First-principles data

At the PBE0 level, monoclinic CuMn2Sn2O6(OH)4 [P2_1/c] shows a mean atomic volume of 9 A^3/atom.
According to r²SCAN, rhombohedral AgNbF6 [R-3] has a mean atomic volume of 16 A^3/atom.
At the GGA-PBE level, cubic Ba4Fe3PtO12 [Im-3] shows a mean atomic volume of 13 A^3/atom.
As measured, CsCoF4 (I-4c2) has a volume of 16.57 Å³/atom (diffraction). According to r2SCAN+rVV10, tetragonal CsCoF4 [P4/mmm] has a mean atomic volume of 16 A^3/atom.
According to GGA-PBEsol, monoclinic Cs3CoS3 [C2/m] has a mean atomic volume of 32 A^3/atom.
According to GGA-PBE, monoclinic Ta4B2O13 [C2] has a mean atomic volume of 15 A^3/atom.
As measured, B5H12NO12 (Aea2) has a volume of 9.50 Å³/atom (93 K, diffraction). At the r2SCAN+rVV10 level, tetragonal NH4B5O8·4H2O [I-4] shows a mean atomic volume of 11 A^3/atom.
According to r2SCAN+rVV10, rhombohedral YCmBr6 [R3] has a mean atomic volume of 35 A^3/atom.
At the r²SCAN level, monoclinic Sr2Ca5N10 [C2/m] shows a mean atomic volume of 15 A^3/atom.
At the r2SCAN+rVV10 level, monoclinic KPdSbO5 [C2/m] shows a mean atomic volume of 16 A^3/atom.
Experimentally, HgI2 (Cmc21) has a volume of 40.75 Å³/atom (diffraction). At the vdW-DF3-opt2 level, orthorhombic HgI2 [Cmc2_1] shows a mean atomic volume of 39 A^3/atom.
According to r2SCAN+rVV10, triclinic TiPO3F3 [P-1] has a mean atomic volume of 13 A^3/atom.
Measurements on FeVO4 (P-1) find a volume of 12.85 Å³/atom (diffraction). According to r2SCAN+U, triclinic FeVO4 has a mean atomic volume of 13 A^3/atom.
At the r²SCAN level, monoclinic CrSeS [C2/m] shows a mean atomic volume of 20 A^3/atom.
According to r²SCAN, monoclinic TlLaOSe [P2_1/m] has a mean atomic volume of 27 A^3/atom.
According to r2SCANh, orthorhombic CsNaMoO4 [Pna2_1] has a mean atomic volume of 21 A^3/atom.
According to HSE, BaBe2P2 [I4/mmm] has a mean atomic volume of 18 A^3/atom.
At the rev-vdW-DF2 level, monoclinic PdI2Br2 [P2/c] shows a mean atomic volume of 30 A^3/atom.
According to r2SCAN+D4, monoclinic BPH3F5 [Cm] has a mean atomic volume of 11 A^3/atom.
At the r²SCAN level, cubic Cs2WSe4 [Fd-3m] shows a mean atomic volume of 109 A^3/atom.
According to r2SCAN+rVV10, monoclinic KRe3O2N4 [Cm] has a mean atomic volume of 14 A^3/atom.
At the GGA-PBE level, monoclinic RbBaTaSe4 [P2_1/m] shows a mean atomic volume of 36 A^3/atom.
Experiment gives SrCuN (Pnma) a volume of 17.92 Å³/atom (diffraction). According to r²SCAN, hexagonal SrCuN [P-6m2] has a mean atomic volume of 15 A^3/atom.
When ScNi2Ga (Fm-3m) is measured, the volume is 13.67 Å³/atom (diffraction). At the r²SCAN level, cubic ScNi2Ga [Fm-3m] shows a mean atomic volume of 13 A^3/atom.
At the r²SCAN level, orthorhombic Cs3Pd6S8 [Amm2] shows a mean atomic volume of 28 A^3/atom.
According to r²SCAN, tetragonal Li2CaZrO4 [I-4m2] has a mean atomic volume of 12 A^3/atom.
At the r²SCAN level, Ca2VSbO6 [Cmc21] shows a mean atomic volume of 15 A^3/atom.
According to GGA-PBE, hexagonal LaAgPb [P6_3mc] has a mean atomic volume of 28 A^3/atom.
According to r2SCAN+rVV10, orthorhombic TlBaBiSnTe5 [Cmc2_1] has a mean atomic volume of 36 A^3/atom.
At the r2SCAN+rVV10 level, monoclinic RbTl3PbTe3 [C2/m] shows a mean atomic volume of 34 A^3/atom.
At the r²SCAN level, cubic Y3PbB [Pm-3m] shows a mean atomic volume of 26 A^3/atom.
According to GGA-PBE, BaSb [Pnma] has a mean atomic volume of 40 A^3/atom.